DFT results

When a neutral aluminum vacancy (site 4 of 4) in GaAl4B3N8 [Cm, No. 8] (32-atom cell, from the pure elements) is calculated with PET-OMat-S (machine-learned potential), the defect formation enthalpy ΔH_f is 8.3 eV.
When Zr6RuIn2 [P-62m, No. 189] is calculated with DFT-HSE06, the B_0 is 104 GPa.
When Ca6AuAg [I4/mmm] is calculated with r²SCAN+SOC, the density of electronic states g(E) within roughly 0.4 eV on either side of the Fermi level is 0.827 states/eV per atom.
When the (0001) surface of VNi3 [P63/mmc] (8.2 Å film) is calculated with r²SCAN+rVV10, the density of electronic states g(E) within roughly 0.2 eV on either side of the Fermi level is 0.896 states/eV per atom.
We ran DFT-r2SCAN on the (110) surface of LaYCu2 [Fm-3m] (7.5 Å film) and found that its average nearest-neighbor distance is 2.923 Å, its slab thickness d between the centres of the outermost atoms is 5.237 Å and its separation of the closest pair of atoms is 2.830 Å.
We ran DFT-PBEsol on CaPtGe [P-62m, No. 189] and found that its wavenumber of the lowest-lying optical phonon at the Brillouin zone centre (negative if imaginary) is 67.42 1/cm.
We ran MACE-MPA-0 (machine-learned potential) on Cs4CrTe4 [I-42m, No. 121] and found that its volume per atom is 51 Å³ per atom.
We ran r²SCAN+D4 on Au4AgZn2Al [R-3m, No. 166] and found that its density of electronic states g(E) within roughly 0.4 eV on either side of the Fermi level is 0.251 states/eV per atom.
We ran MS-PBEl on the NbV2W3Mo6 (010) surface [Cmmm, No. 65] (14.0 Å film) and found that its density of electronic states g(E) within roughly 0.2 eV on either side of the Fermi level is 0.773 states/eV per atom.
We ran optB88-vdW on the ScAg8 (110) surface [I4/mmm, No. 139] (12.2 Å film) and found that its work function is 4.4 eV.
We ran HSE12s on the (10-11) surface of copper germanide (Cu3Ge) [P63/mmc, No. 194] (12.2 Å film) (remark: doubtful: it includes the strain energy of another functional's geometry) and found that its surface formation energy is 1.2 J m⁻².
We ran DFT-r2SCAN on FePd2Ni5 [I4/mmm] and found that its volume per atom is 12 Å³ per atom.
We ran SCAN+rVV10 on the ZrTiTe3 (010) surface [P21/m, No. 11] (7.6 Å film) and found that its ionisation energy is 4.7 eV.
We ran DFT-r2SCAN on a neutral Cr-on-Mn antisite (site 1 of 3) in Mn4CrO8 [C2/m] (26-atom cell) (remark: not the ground state) and found that its density of electronic states g(E) within roughly 0.4 eV on either side of the Fermi level is 0.109 states/eV per atom, its net spin magnetisation per cell is 35 μB and its maximum site-projected spin moment is 4.320 μB.
We ran DFT-PBEsol on LaMnO3 [R-3c] and found that its theoretical E_gap is 0.0 eV. In experiments on LaMnO3 (Jahn-Teller distorted perovskite, Pnma), the band gap is 1.5 eV (single crystal, reflectance with Kramers-Kronig analysis).
We ran BEEF-vdW on Pt2CuAl [P4/mmm, No. 123] and found that its density of electronic states g(E) within roughly 0.4 eV on either side of the Fermi level is 0.228 states/eV per atom.